Calculated properties

Within PET-OMat-S (machine-learned potential), SbO (Pm-3m) is found to have an atomic volume of 17.0 Å3/atom.

Within Tersoff (force field), lonsdaleite Ge (+1.2% biaxial strain in the (0001) plane) is found to have an atomic volume of 23.1 Å3/atom. Experiment gives unstrained Ge (Fd-3m) a volume of 22.63 Å³/atom (298 K, diffraction).